We ran DFT-PBE on Ba$_2$Cd$_2$BiAsF$_2$ (P4mm, no. 99) (+0.5% biaxial strain in the (001) plane) and found that its volume per atom is 26 Å^3/atom.
In the lab, CaTiO3 (Pnma) shows an electronic permittivity of 6 (300 K). In the lab, CaTiO3 (perovskite, Pnma) shows a refractive index of 2.34 (natural mineral) and a size of the birefringence of 0.017 (at 589 nm). When cubic calcium titanium trioxide is calculated with DFT-PBEsol, the frequency of the lowest Γ-point optical mode (negative values denote imaginary frequencies) is -138.6 1/cm, the orientationally averaged electronic relative permittivity ε$_r$,∞ is 6.336, the mean long-wavelength refractive index is 2.517 and the birefringence n$_∥$ − n$_⊥$ relative to the optic axis is 0.000.
We ran r²SCAN+D4 on Li$_3$Ag (Fm$\bar{3}$m, no. 225) (remark: doubtful) and found that its frequency of the lowest Γ-point optical mode (negative values denote imaginary frequencies) is -80.46 1/cm.
We ran optB88-vdW on WSe3 (P4/ncc) (-1.5% biaxial strain in the (001) plane) and found that its electron band mass is 0.34 mₑ.
When TiMo$_3$N$_4$ (P2/m, no. 10) is calculated with DFT-PBE, the mean Ti-site bond distance (CN = 6) is 2.149 Å.
In the lab, SbI3 (R-3) shows a band gap of 2.1 eV (single crystal, 295 K, optical absorption). When rhombohedral antimony(III) iodide (R$\bar{3}$, no. 148) is calculated with HSE06@PBE, the calculated bandgap energy is 2.6 eV.
We ran PET-OMat-S (machine-learned potential) on an atomically thin sheet of AlB$_3$N$_2$P$_2$ (-1.5% biaxial strain in its plane) and found that its strain energy E$_s$ is 6.417 meV/atom and its average in-plane stress σ$_{2D}$ (+ tensile, − compressive) is -3.505 N/m.
We ran rev-vdW-DF2 on brucite-type H$_2$CdO$_2$ and found that its calculated lowest direct bandgap is 1.980 eV.